DFT results

Q: What does HSE06 give for BaMgInSn2 [I-4m2]?
A: The atomic volume is 30.3 Å³ per atom.

Q: What does LDA give for WMoRhPt [No. 47]?
A: The atomic volume is 14.4 Å³ per atom.

Q: What does r2SCAN give for TiMoSi [No. 129]?
A: The atomic volume is 15.4 Å³ per atom.

Q: What does PBEsol give for Al3BN2Sb2 [No. 156]?
A: The atomic volume is 16.0 Å³ per atom.

In experiments on unstrained Mg2PN3 (Cmc21), the volume is 10.87 Å³/atom (diffraction).
Q: What does PBEsol give for wurtzite-derived Mg2PN3 (-2% biaxial strain parallel to (100))?
A: The atomic volume is 10.5 Å³ per atom.

Task: estimate the HSE06 result for TaNb2Si2C5 [No. 156].
Answer: atomic volume 12.5 Å³ per atom

Q: What does HSE06 give for Ta8MnMo [P-1] (at 2.5 GPa)?
A: The atomic volume is 16.9 Å³ per atom.

Q: What does r2SCAN give for Ti2CSi MAX phase (+0.5% biaxial strain parallel to (0001))?
A: The atomic volume is 12.9 Å³ per atom.

In the lab, ZnS (P63mc) shows a volume of 19.81 Å³/atom (4-layer polytype, diffraction).
Task: estimate the LDA result for 4H-ZnS.
Answer: atomic volume 18.5 Å³ per atom

Task: estimate the r2SCAN result for LiMgInO3 [No. 44].
Answer: atomic volume 10.2 Å³ per atom

Task: estimate the MACE-MPA-0 (machine-learned potential) result for LiYCu4 [No. 216].
Answer: atomic volume 15.6 Å³ per atom

Q: What does PET-OMat-S (machine-learned potential) give for LaGaSe2 [No. 31]?
A: The atomic volume is 25.3 Å³ per atom.

Q: What does r2SCAN give for Ti3MoRu2 [No. 65]?
A: The atomic volume is 14.8 Å³ per atom.

Task: estimate the r²SCAN+D3(BJ) result for HfSnPtSe6 [R3] (at 3 GPa).
Answer: atomic volume 22.9 Å³ per atom

In experiments on Ni2B (I4/mcm) at ambient pressure, the volume is 8.82 Å³/atom (diffraction).
Task: estimate the LDA result for Ni2B [I4/mcm] (at 8 GPa).
Answer: atomic volume 8.1 Å³ per atom

Q: What does r²SCAN+SOC give for AuIn2Ga [No. 160]?
A: The atomic volume is 23.3 Å³ per atom.

Q: What does PET-OMAD-S (machine-learned potential) give for GeSi3 [No. 187]?
A: The atomic volume is 20.6 Å³ per atom.

Q: What does PBEsol give for Ga2Al3N3P2 [No. 160]?
A: The atomic volume is 14.1 Å³ per atom.

In the lab, unstrained TaPt2 (Cmcm) shows a volume of 15.90 Å³/atom (diffraction).
Task: estimate the r2SCAN result for TaPt2 [No. 63] (+1.5% uniaxial deformation along [100]).
Answer: atomic volume 16.2 Å³ per atom

Task: estimate the LDA result for Si3Te4 [R-3m].
Answer: atomic volume 24.7 Å³ per atom

Task: estimate the r2SCAN result for Sc2SiTe [No. 166].
Answer: atomic volume 23.2 Å³ per atom

Task: estimate the PBEsol result for BaSrSb [No. 129].
Answer: atomic volume 38.6 Å³ per atom

Task: estimate the HSE06+D3(BJ) result for WZrS2Se2 [No. 156].
Answer: atomic volume 19.9 Å³ per atom

Q: What does PBEsol give for Al4CN2O [No. 121]?
A: The atomic volume is 10.9 Å³ per atom.

Q: What does PBEsol give for CdMnTe2 [No. 25] (remark: not the ground state)?
A: The atomic volume is 32.2 Å³ per atom.

Q: What does PBEsol give for AlGaSb2O8 [P2] (+0.5% biaxial strain in the (001) plane)?
A: The atomic volume is 10.4 Å³ per atom.

Task: estimate the r2SCAN result for CdZn2Se3 [No. 9].
Answer: atomic volume 24.6 Å³ per atom

As measured, TiS2 (C2/m) has a volume of 39.12 Å³/atom (diffraction).
Q: What does LDA give for TiS2 [No. 60]?
A: The atomic volume is 17.6 Å³ per atom.

Q: What does HISS+SOC give for Pb2HfTiO6 [Imm2] (at 12 GPa)?
A: The atomic volume is 12.8 Å³ per atom.

Q: What does PBEsol give for LaN2 [I4/mmm]?
A: The atomic volume is 14.0 Å³ per atom.

Q: What does SevenNet-0 (machine-learned potential) give for Zn3CoN [P4/mmm] (-2% uniaxial strain along [001])?
A: The atomic volume is 12.3 Å³ per atom.

Task: estimate the PET-MAD-S 1.6 (machine-learned potential) result for B2NP [No. 122].
Answer: atomic volume 8.6 Å³ per atom